{"compound": "Mg5ZnO6", "space_group": "C2/m", "method": "DFT-LDA", "calculated energy band gap [eV]": 3.4}
{"compound": "C3Si3N8", "space_group": "R-3m", "method": "PET-MAD-S 1.6+D3(BJ) (machine-learned potential)", "remark": "without LO-TO splitting", "ω_max(Γ) [1/cm]": 1017}
{"compound": "ZrWN", "space_group": "Cm", "method": "PET-MAD-S 1.6 (machine-learned potential)", "cell volume per atom [Å^3/atom]": 14}
{"compound": "HfTaC2", "space_group": "P2/m", "system": "[100] axis strained uniaxially by +1.2%", "method": "SevenNet-0 (machine-learned potential)", "cell volume per atom [Å^3/atom]": 12}
{"compound": "Sc2GaAlO6", "space_group": "Cm", "system": "-3% uniaxial strain along [010]", "method": "MACE-MPA-0 (machine-learned potential)", "strain energy Es [meV atom⁻¹]": 8.837, "axial stress under uniaxial loading (tensile positive) [GPa]": -8.448}
{"compound": "SnGeS4", "system": "sheet", "method": "DFT (PBE)", "valence band maximum below the vacuum level [eV]": 6.6}
{"compound": "L10 PtZn", "space_group": "P4/mmm", "system": "-1.2% biaxial strain in the (001) plane", "method": "DFT (PBE)", "lattice parameter along the a axis [angstrom]": 2.840, "lattice constant c [angstrom]": 3.603, "ρ [g/cc]": 14.88, "mean distance to the closest neighbouring atom [angstrom]": 2.698, "minimum first-shell coordination distance d_min of Pt [angstrom]": 2.698, "maximum distance from Pt to its first-shell neighbors [angstrom]": 2.840, "measured": "unstrained PtZn (P4/mmm): a = 2.864, c = 3.51 Å (diffraction)"}
{"compound": "K2TiF6", "space_group": "P-3m1", "method": "DFT-LDA", "cell volume per atom [Å^3/atom]": 13, "measured": "volume = 14.63 Å³/atom (diffraction)"}
{"compound": "PdAuSn2", "space_group": "P-3m1", "system": "+1% uniaxial strain along [0001]", "method": "LAK", "cell volume per atom [Å^3/atom]": 23}
{"compound": "AlGa2BN4", "space_group": "Pm", "method": "optB88-vdW", "remark": "doubtful: it includes the strain energy of another functional's geometry", "ΔHf [eV atom⁻¹]": -1.0}
{"compound": "21R-SiC", "space_group": "R3m", "system": "+0.75% uniaxial strain along [0001]", "method": "PBE+D3(BJ)", "mh* (harmonic average over directions) [m0]": 0.732, "measured": "unstrained SiC (4H, P63mc): hole mass = 1 m_e (300 K)"}
{"compound": "ordered Hf0.5Ti0.5Si2", "space_group": "F222", "system": "[001] axis strained uniaxially by +2%", "method": "WC", "calculated energy band gap [eV]": 0.0}
{"compound": "KLaSn2O6", "space_group": "I-42m", "method": "DFT (PBE)", "calculated minimum direct band gap [eV]": 1.563}
{"compound": "Mg2SiGeO6", "space_group": "R3", "method": "MACE-MPA-0 (machine-learned potential)", "cell volume per atom [Å^3/atom]": 9}
{"compound": "AgIn", "space_group": "C2/m", "method": "DFT-LDA", "remark": "without LO-TO splitting", "ω_max(Γ) [1/cm]": 169}
{"compound": "AgAu2", "space_group": "Immm", "system": "-4.5% (001) biaxial strain", "method": "DFT-LDA", "cell volume per atom [Å^3/atom]": 16}